First-principles data

Cu7Ge (space group Fm-3m) | LDA | atomic volume: 11 Å³ per atom
Na2W2O7 (space group Cmc2_1) | G₀W₀@r²SCAN | bandgap calculated with G0W0: 3.98 eV
Nb2V2C3 (space group C2/m), He interstitial defect (He_i) | r²SCAN | binding energy E_b of one inserted He atom: -3.09 eV | V(host + one He atom) − V(host): 5.8 Å3 | M_tot(host cell + one He atom) − M_tot(host cell): 0.00 μB
Ti2CdN (space group P6_3/mmc), spin polarization neglected | r²SCAN | atomic volume: 14 Å³ per atom
MnCrO3(SeO3) (space group P2_1) | r²SCAN+U+rVV10 | ΔE_f: -1.5 eV atom⁻¹
In4Se3 (space group Pnnm) | HSE06 | calculated smallest direct gap: 0.62 eV [observed: band gap = 0.65 eV]
WRu7 (space group P-6m2) | r²SCAN | rigidity modulus: 199 GPa | tensile modulus: 498 GPa
CuCd2GaTe4 (space group I-4), neutral Te-site vacancy (V_Te), under tellurium-rich conditions | r²SCAN+rVV10 | E_f: 2.7 eV